Calculated properties

SevenNet-l3i5 (machine-learned potential) predicts that TiV2Si6 (C222) has an E_form of -0.51 eV atom⁻¹. DFT-PBEsol gives O substituting for F (site 1 of 2) in a sheet of PdTaF6 (1 in 24) a substitution energy of 0.82 eV. SevenNet-0 (machine-learned potential) gives the (100) surface of In4GaP4Sb (Imm2) (8.4 Å film) a surface energy γ of 0.44 J m⁻². DFT-PBEsol predicts that substitutional hafnium on the strontium site (HfSr) (site 3 of 3) in CaSr5Zn6 (#12) (substituted fraction x = 1/15) has a density of states within about 0.4 eV of the Fermi energy of 0.708 states/eV per atom. HSEsol+SOC predicts that a (10-11)-oriented film of As2LaZn2 (ca. 10 Å thick, in the ordered crystal's own setting, outermost Zn sites occupied by Li) has a computed VBM–CBM gap of 0.00 eV. DFT-HSE06 predicts that substitutional titanium on the chromium site (TiCr) in Cr2MgTe4 (#141) (substituted fraction x = 1/8) (remark: doubtful: it includes the strain energy of another functional's geometry) has a substitution energy of -0.85 eV. DFT-r2SCAN gives the (1 1 0) Ba3Mg2Zn surface (#123) (slab thickness = 11.6 Å) (remark: doubtful) a density of states within about 0.2 eV of the Fermi energy of 1.098 states/eV per atom. DFT-HSE06 gives Ge2PdPt7Si4Sn2Zr8 (#8) an electron effective mass m* of 0.84 m_e. DFT-HSE06 predicts that the (1 1 0) MnTi2Zr surface (#123) (slab thickness = 6.4 Å) (remark: doubtful: it includes the strain energy of another functional's geometry) has a surface energy γ of 2.13 J m⁻². DFT-HSE06 gives a neutral Ge vacancy (site 3 of 3) in SnGe3SeTe3 (R3m) (32-atom cell) a computed largest E_g near the Fermi energy of 0.615 eV and a computed HOMO-LUMO gap of 0.000 eV. DFT-r2SCAN gives a neutral missing hafnium atom (Va_Hf) in Hf2S8SnV (#10) (36-atom cell, chemical potentials of the pure elements) (remark: doubtful: it includes the strain energy of another functional's geometry) a formation energy E_f of 8.19 eV. DFT-r2SCAN predicts that Ir3Ni7 (#12) has an E_form of 0.07 eV atom⁻¹. DFT-PBEsol gives the (001) surface of AuO (C2/c) (7.7 Å film) a workfunction of 5.91 eV. PET-OMat-S (machine-learned potential) predicts that GePtSi2Zr2 (#31) has a Voigt–Reuss–Hill shear modulus of 60.35 GPa, a Hill Young's modulus E_H of 158.9 GPa, a Poisson's ratio (Hill) of 0.317, a polycrystalline P-wave velocity of 5.210 km s⁻¹, a speed of sound (shear waves, polycrystal) of 2.699 km s⁻¹ and a Debye temperature derived from elastic moduli of 350.4 K. rev-vdW-DF2 gives neutral hydrogen in an interstitial position (H_i) in AsBa2GeN (#11) (40-atom cell, chemical potentials of the pure elements) a formation energy E_f of 0.16 eV. DFT (LDA) predicts that W2MoVSe8 (Pmm2) has a density of states within about 0.4 eV of the Fermi energy of 0.366 states/eV per atom. DFT-PBEsol predicts that substitutional lead on the indium site (PbIn) in ordered HfIrCoIn0.5Ga0.5 (#115) (substituted fraction x = 1/4) has a density of states within about 0.4 eV of the Fermi energy of 0.476 states/eV per atom, a spin polarization around the Fermi energy of 21.03 %, a total spin moment per cell of 9.002 μ_B and a maximum local spin moment of 1.031 μ_B. DFT-r2SCAN predicts that substitutional chlorine on the carbon site (ClC) in C2GaGeHf4 (#187) (substituted fraction x = 1/8) has a substitution energy of 2.59 eV. PBEsol+DMFT gives substitutional ruthenium on the manganese site (RuMn) in Heusler Co2GaMn (#225) (substituted fraction x = 1/8) a largest lasting magnetic moment of any d shell in the paramagnetic regime of 3.340 μ_B and a largest instantaneous d-shell magnetic moment of 3.543 μ_B. MACE-MPA-0 (machine-learned potential) gives Al3InMo2Sc (#42) a Voigt–Reuss–Hill shear modulus of 60.24 GPa, a Hill Young's modulus E_H of 155.4 GPa, a highest Γ-point phonon frequency of the simulation cell of 286.9 cm^-1, an excess enthalpy over a mechanical mixture of I4/mmm ScMo2Al4 and I4/mmm ScMo2In4 of 15.61 meV per atom, a Poisson's ratio (Hill) of 0.290 and a polycrystalline P-wave velocity of 5.912 km s⁻¹. DFT-r2SCAN predicts that CdCs2O4Pb (#10) has an electron effective mass m* of 0.36 m_e. DSH predicts that Ga2Se2Te (#109) has a computed largest E_g near the Fermi energy of 3.061 eV and a computed HOMO-LUMO gap of 3.061 eV. DFT-PBEsol predicts that Ca2Ni3O8 (C2/m) has an E_form of -1.56 eV atom⁻¹. DFT (LDA) predicts that substitutional bismuth on the tantalum site (BiTa) in SSe3TaW (#187) (substituted fraction x = 1/6) has a density of states within about 0.4 eV of the Fermi energy of 0.326 states/eV per atom. DFT-PBEsol predicts that the (1 0 0) Ge2MnPdSr surface (#119) (slab thickness = 6.4 Å) has a mean nearest-neighbour distance of 2.588 Å, a film thickness measured between the outermost atomic centers of 4.411 Å and a minimum nearest-neighbour distance of 2.407 Å. PET-OMAD-S (machine-learned potential) gives Ag3CaSr2 (#164) a mean atomic volume of 27.0 Å3/atom. DFT-r2SCAN predicts that the (1 0 0) ordered In2S1.5Se1.5 surface (#5) (slab thickness = 19.6 Å) has an IP of 6.15 eV. DFT-PBEsol predicts that Co3Ga2Ge (#65) has a lattice parameter a of 4.032 Å, a b of 12.12 Å and a unit-cell parameter c of 2.847 Å. DFT-r2SCAN predicts that Ga substituting for Co in MnRhCoSi (F-43m) (1 in 8) has a lattice parameter a of 5.828 Å, an average nearest-neighbor distance at the 8-coordinate dopant site of 2.594 Å and a relative change in mean atomic volume of 1.702 %. MS0 gives substitutional antimony on the selenium site (SbSe) (4-fold site) in Ag2Rb2Se4Th (#12) (doped with 12.5% antimony) (remark: doubtful) a total spin moment per cell of 0.333 μ_B and a maximum local spin moment of 0.071 μ_B. Experimentally, UPTe (I4/mmm) has a volume of 23.85 Å³/atom (diffraction). DFT-PBEsol gives UPTe (I4/mmm) a mean atomic volume of 22.2 Å3/atom. DFT (LDA) predicts that substitutional titanium on the iron site (TiFe) in CuAl2-type FeSn2 (doped with 25% titanium) (remark: not the ground state) has a density of states within about 0.4 eV of the Fermi energy of 0.711 states/eV per atom, a spin polarization around the Fermi energy of -28.29 %, a total spin moment per cell of 3.306 μ_B and a maximum local spin moment of 1.864 μ_B.